Calculated properties

| Formula | Space group | experiment | Theory | Result |
|---|---|---|---|---|
| AuCHf2 | P63/mmc, #194 | - | r2SCAN meta-GGA | net magnetic moment μ 0.00 Bohr magnetons per atom |
| Ca2CdCl2O2 | C2/m, #12 | - | a photodiode's simulation (drift-diffusion, with HSE06's gap and AMSET on r²SCAN's bands) | photodiode cut-off frequency 1.97 GHz; product of 3 dB bandwidth and QE 1.97 GHz; saturation photocurrent density 144.0 A/cm²; QE (λ = 193 nm) 100 % |
| OPb3Sr | P4/nmm, #129 | - | r2SCAN meta-GGA | K0 43 GPa |
| tetragonal BiFeO3 | - | BiFeO3 (rhombohedral R3c): density = 8.33 g/cm³ (powder, X-ray density, XRD Rietveld) | r²SCAN+U | D_calc 7.83 g/cc; formation energy ΔEcp relative to the most competing phases 19 meV/atom |
| Al3Ga2La2O12Y | I41/acd, #142 | - | r2SCAN meta-GGA | elastic shear modulus 94 GPa; Young's modulus E 238 GPa |
| w-AsB | - | AsB (F-43m): volume = 13.63 Å³/atom (diffraction) | HSEsol | atomic volume 13.4 Å³ per atom |
| KSSbSe | Cc, #9 | - | HSE06 hybrid DFT | computed direct gap Eg^dir 1.92 eV; computed band gap with SOC 1.86 eV |
| MnGe2O6 | Pnnm | - | r2SCAN meta-GGA | K0 253 GPa |